According to PET-OMat-S (machine-learned potential), Zn6SeTe5 in P-4m2 has a Hill-averaged shear modulus G_H of 21.47 GPa, an isotropic Young's modulus in the Voigt–Reuss–Hill (VRH) scheme of 55.46 GPa, an elastic stiffness constant C11 of 79.77 GPa, an elastic stiffness constant C12 of 20.07 GPa, an elastic stiffness constant C13 of 34.50 GPa and an elastic stiffness constant C33 of 61.40 GPa.

At the PBEsol level, Cd3Zn3S2Se4 in P3m1 shows a θ_D^el of 229.4 K.

At the HSE06 level, Rh4Cu in I4/m shows a V/N of 13 A^3/atom.

According to HSE06, SrIrNi in Imma has a heat of formation of -0.1 eV atom⁻¹.

At the PBEsol level, NaPbIrH6 in P3m1 shows a V/N of 11 A^3/atom.

According to r2SCAN+rVV10, hexagonal boron nitride (+4.5% [0001]/[1-100] shear strain) has a min. optical phonon freq. at Γ (imag. as negative) of 49.95 1/cm.

According to HSE06, AlBiS2 in P2/c has a density of states within about 0.2 eV of the Fermi energy of 0.093 states/eV per atom.

According to PBEsol, KLaZr2O6 in Imm2 (remark: without LO-TO splitting) has an ω_max(Γ) of 779 1/cm.

According to HSE06, CuZnGe in F-43m has a calculated E_g of 0.0 eV.

According to SevenNet-l3i5 (machine-learned potential), TaAl2 in Cmmm has a heat of formation of -0.3 eV atom⁻¹.

According to r2SCAN, La6MoO12 in R-3 (at 4 GPa) has a volume change of -2.834 %.

According to PBEsol, CsRbSc2O4 in P-6m2 has a heat of formation of -2.7 eV atom⁻¹.

According to PBEsol, Nb3B4 in Immm (+1.5% [010]/[001] shear strain) has a density of states within about 0.2 eV of the Fermi energy of 0.295 states/eV per atom, an E(ε) − E(0) of 1.754 meV atom⁻¹ and a σ_shear of 3.634 GPa.

At the r2SCAN level, Cd4ZnS4Se in R3m (+1.2% equibiaxial strain in (0001)) shows a perpendicular strain ε_⊥ along the (0001) normal of -1.007 %.

According to vdW-DF2, manganese metasilicate (MnSiO3) in R-3 has a Hill-averaged shear modulus G_H of 44.23 GPa, an isotropic Young's modulus in the Voigt–Reuss–Hill (VRH) scheme of 121.7 GPa, a maximum local spin moment of 4.378 μB and a Poisson's ratio (Voigt–Reuss–Hill average) of 0.376.

According to BEEF-vdW, gamma-titanium aluminide (uniaxially strained by -1% along [001]) (remark: without LO-TO splitting) has an ω_max(Γ) of 317 1/cm.

According to r2SCAN, WInO4 in Cmmm (under biaxial strain of +3% in the (001) plane, other dimensions fixed) has an average nearest-neighbor distance of 2.007 angstrom, a d_min(In–first shell) of 2.183 angstrom and a maximum first-shell bond length around indium of 2.242 angstrom.

According to PBEsol, LuSc2AlN4 in R3m has a min. optical phonon freq. at Γ (imag. as negative) of 106.4 1/cm.

At the MACE-MPA-0 (machine-learned potential) level, silver indium selenide (AgInSe2) in R-3m (+1.5% equibiaxial strain in (11-20)) (remark: without LO-TO splitting) shows an ω_max(Γ) of 140 1/cm. Measurements on unstrained AgInSe2 (I-42d) find a highest zone-centre phonon of 219 cm⁻¹ (single crystal, polarised far-infrared reflectivity at room temperature).

At the LDA level, In4Ni4BiSb3 in P-43m (remark: doubtful: it includes the strain energy of another functional's geometry) shows an E_mix (ref. InNiSb and InNiBi, both F-43m) of 1.180 meV atom⁻¹.

According to PET-OMAD-S+D3(BJ) (machine-learned potential), Mg8Se5S3 in I4/mmm has an E_mix (ref. MgS and MgSe, both Fm-3m) of 17.96 meV atom⁻¹.

According to MS2, RbLi2SbBr6 in R-3 (+1.6% biaxial strain in the (0001) plane) has a V/N of 35 A^3/atom.

According to DD-RSH-CAM, KNaTl2O2 in Cm has a calculated minimum vertical band gap of 2.849 eV.

At the PBEsol level, Al5N2P2Sb in R3m (uniaxially strained by +0.75% along [11-20]) shows a min. optical phonon freq. at Γ (imag. as negative) of 41.38 1/cm.

At the PBEsol level, Na2Li2TiO4 in C2/m (remark: doubtful) shows a hole conductivity effective mass (directional harmonic mean) of 1.256 m₀.

At the HSE06 level, Rh2CoAl3 in P4/mmm shows a V/N of 13 A^3/atom.

At the PBEsol level, CaC2-II in C2/c (remark: without LO-TO splitting) shows an ω_max(Γ) of 1880 1/cm. Experiment gives it a highest zone-centre phonon of 1874 cm⁻¹ (powder, Raman).

At the optB88-vdW level, Pd2B in Pnnm shows a V/N of 13 A^3/atom. Experimentally, it has a volume of 12.47 Å³/atom (diffraction).

At the SCAN0 level, K2Mg2Si2O7 in P-31m (at 4.5 GPa) shows a calculated E_g of 8.6 eV.

According to HLE17, GaAl2P2Sb in I-4m2 (+2% biaxial strain in the (001) plane) has a calculated minimum vertical band gap of 1.598 eV.

At the HSE06 level, SrLaAg2Ga2 in P-3m1 (remark: doubtful: it relaxed to a cell whose proportions differ from the given one's by over 8%) shows a min. optical phonon freq. at Γ (imag. as negative) of 72.64 1/cm.

According to HLE17, PbZn3S4 in P-43m has a calculated E_g of 1.6 eV.